tetragonal Ir2CaBP (space group I4mm); PET-OMat-S (machine-learned potential); V/N 16 Å3/atom
FeSi-type AlPd, under biaxial strain of +2% in the (001) plane; MS1; V/N 15 Å3/atom
monoclinic Al5Ti (space group C2/m); DFT (r2SCAN); V/N 16 Å3/atom
trigonal BaSi2 (space group P-3m1), +0.75% biaxial strain in the (0001) plane; PET-OMAD-S (machine-learned potential); V/N 25 Å3/atom; vs expt.: unstrained BaSi2 (P-3m1): volume 25.20 Å³/atom (diffraction)
Mg2CoSn (space group P63/mmc); DFT-PBEsol; V/N 18 Å3/atom
orthorhombic AlCd2PN4 (space group Pmn2_1); PET-OMat-S (machine-learned potential); V/N 12 Å3/atom
TiPtAg (space group P4/nmm); MACE-MPA-0 (machine-learned potential); V/N 17 Å3/atom
orthorhombic AgRu5MoW (space group Amm2); r2SCAN+SOC; V/N 14 Å3/atom
cubic ZnNiSc2 (space group Fm-3m); DFT-PBEsol; V/N 17 Å3/atom
GeAs2Te4 (space group R-3m), -3.6% uniaxial strain along [1-100]; DFT (LDA); V/N 26 Å3/atom
BaSrCa2Bi2O (space group I4mm); DFT (r2SCAN); V/N 30 Å3/atom
rhombohedral ScBiSbInO6 (space group R3), under 8 GPa; SevenNet-0 (machine-learned potential); V/N 13 Å3/atom
trigonal Cu2ScBaSi2 (space group P-3m1); DFT (r2SCAN); V/N 20 Å3/atom
trigonal AcF2I (space group P-3m1), uniaxial strain ∥ [1-100]: -0.8%; HSE06+D3(BJ); V/N 23 Å3/atom
cubic SnCu4Ca (space group F-43m); DFT-PBEsol; V/N 15 Å3/atom
trigonal LaLi2NaP2 (space group P-3m1); DFT-PBEsol; V/N 19 Å3/atom
cubic SbRh3 (space group Pm-3m), under biaxial strain of -1.2% in the (001) plane; hybrid DFT (HSE06); V/N 15 Å3/atom
C15 Cr2Nb; MACE-MPA-0 (machine-learned potential); V/N 14 Å3/atom; vs expt.: volume 14.13 Å³/atom (diffraction)
monoclinic SnHgCu2Te3Se (space group Cm); DFT (r2SCAN); V/N 29 Å3/atom
trigonal Ag2CaBaP2 (space group P-3m1); DFT (r2SCAN); V/N 23 Å3/atom
hexagonal Ga4Se3S (space group P6_3mc), under biaxial strain of +2.4% in the (0001) plane; HSE06+D3(BJ); V/N 24 Å3/atom
MnP-type nickel monosilicide (space group Pnma); AM05; V/N 12 Å3/atom; vs expt.: volume 12.09 Å³/atom (diffraction)
tetragonal Ag2Zr2Ca (space group I4/mmm); rev-vdW-DF2; V/N 24 Å3/atom
cubic AlNiCoTi (space group F-43m); DFT-PBEsol; V/N 12 Å3/atom